Computed values

- B2 RuAl (space group Pm-3m): r²SCAN B_0 223 GPa; vs measured: bulk modulus 208 GPa (polycrystal, experimental column of Table 8)
- MgPtAu6 (space group I4/mmm): GGA-PBEsol B_0 165 GPa
- Ba4SSe3 (space group Cmmm): r²SCAN B_0 40 GPa
- ScHfP2 (space group R-3m): r²SCAN B_0 126 GPa
- NaCrTe2 (space group P-3m1): DFT-LDA B_0 45 GPa
- Sc4ZrAu (space group P4/mmm): GGA-PBEsol B_0 69 GPa
- LuAsO3 (space group R3m): r²SCAN B_0 83 GPa
- Hf3AlP (space group Cmcm): PET-OMat-S (machine-learned potential) B_0 120 GPa
- CsBrF6 (space group R-3m): GGA-PBEsol B_0 14 GPa
- MgZn5Se6 (space group P3m1): GGA-PBEsol B_0 62 GPa
- YCuAlGa (space group Cmc21): r²SCAN B_0 92 GPa
- PdNiAuIn (space group Pmmm): PET-OMat-S (machine-learned potential) B_0 139 GPa
- Ti5MoCu2 (space group I4/mmm): EAM (force field) B_0 118 GPa
- Zn4SnGeO8 (space group C2/m): SevenNet-l3i5+D3(BJ) (machine-learned potential) B_0 155 GPa
- BaAgBi (space group P63/mmc): MACE-MPA-0 (machine-learned potential) B_0 29 GPa
- Ti3WCN2 (space group Imm2): PET-OMAD-S (machine-learned potential) B_0 244 GPa